Simulation summary

HSE run on Li3InO3 (space group R-3) finished: computed energy band gap = 4.8 eV
HSE run on cubic K2LaSb3O10 (space group No. 195) finished: computed energy band gap = 2.6 eV
r²SCAN run on orthorhombic Ba3SrGe2 (space group No. 26) finished: computed energy band gap = 0.2 eV
rev-vdW-DF2 run on hexagonal CaTe (space group No. 194) finished: computed energy band gap = 1.6 eV [experiment: CaTe (Fm-3m): optical gap 4.1 eV]
HSE run on rhombohedral Tl3InO6 (space group No. 146) finished: computed energy band gap = 0.7 eV
r²SCAN run on rhombohedral Ti2CoAl3 (space group No. 166) finished: computed energy band gap = 0.0 eV
HSE run on orthorhombic La4Ga6O15 (space group No. 46) finished: computed energy band gap = 4.7 eV
DD-r²SCANH with spin-orbit coupling run on tetragonal Li3Ag4Cd6In7S20 (space group No. 82) finished: computed energy band gap = 1.2 eV
HSE run on monoclinic PtMo2O8 (space group No. 15) finished: computed energy band gap = 2.5 eV
HSE run on rhombohedral BiAsSe3 (space group No. 148) finished: computed energy band gap = 1.0 eV
HSE run on GdV3O6 (space group P212121) finished: computed energy band gap = 2.6 eV
HSE run on monoclinic SrCa(O2)(OH)2 (space group No. 10) finished: computed energy band gap = 4.8 eV
DD-r²SCANH with spin-orbit coupling run on monoclinic Al6AsP5 (space group No. 8) finished: computed energy band gap = 2.5 eV
HSE run on monoclinic Pd2(SeO3)(TeO3) (space group No. 6) finished: computed energy band gap = 2.5 eV
r²SCAN run on hexagonal LiY5Al3 (space group No. 193) finished: computed energy band gap = 0.0 eV
HSE run on cubic Sr3Al2Si3O12 (space group No. 230) finished: computed energy band gap = 6.4 eV
HSE run on monoclinic Sr6Hf4Ti5O24 (space group No. 8) finished: computed energy band gap = 3.6 eV
r²SCAN0 run on monoclinic Cs15Ca16NiI16Br32 (space group No. 8) finished: computed energy band gap = 4.4 eV
HSE run on Bi15TcO8Se16 (space group P4mm) finished: computed energy band gap = 1.1 eV
r²SCAN run on BeSi3As2 (space group P-4m2) finished: computed energy band gap = 0.8 eV
HSE run on orthorhombic AlRhF6 (space group No. 74) finished: computed energy band gap = 3.7 eV
HSE run on monoclinic Na7La8NS14 (space group No. 8) finished: computed energy band gap = 3.1 eV
r²SCAN run on rhombohedral La4Ru12Rh3SbAs48 (space group No. 148) finished: computed energy band gap = 0.0 eV
optB86b-vdW run on monoclinic AuSb16F47 (space group No. 8) finished: computed energy band gap = 2.6 eV
HSE run on scheelite-type ScPO4 finished: computed energy band gap = 6.1 eV [experiment: ScPO4 (I41/amd): band gap 7.2 eV]
r²SCAN+rVV10 run on monoclinic Sr3Pd (space group No. 14) finished: computed energy band gap = 0.0 eV
r²SCAN run on Hf3In2N2 (space group P-3m1) finished: computed energy band gap = 0.0 eV
r²SCAN run on cubic Sb4SiS8 (space group No. 216) finished: computed energy band gap = 1.2 eV
r²SCAN run on orthorhombic Pd2GeIrTe2 (space group No. 62) finished: computed energy band gap = 0.0 eV
r²SCAN run on monoclinic MgPtO2(OH)2 (space group No. 15) finished: computed energy band gap = 2.8 eV
HSE run on tetragonal Ba2Ag2O5 (space group No. 84) finished: computed energy band gap = 0.0 eV
r²SCAN run on Na2LiYIn2S6 (space group C2/m) finished: computed energy band gap = 2.5 eV